1. intermetallic Mo₂Co (space group Fm-3m), at 5 GPa: EAM (force field) volume 16.6 Å³/atom
2. InBP₂ (space group P-4m2), +1% biaxial strain in the (001) plane: DFT (PBE) volume 18.3 Å³/atom
3. β-dipotassium carbonate (space group C2/c), +1% uniaxial strain along [010]: SevenNet-0 (machine-learned potential) volume 16.5 Å³/atom; vs measured: unstrained K2CO3 (P21/c): volume 15.71 Å³/atom (diffraction)
4. titanium chromium carbide (TiCrC₂) (space group R-3m): SevenNet-l3i5 (machine-learned potential) volume 9.2 Å³/atom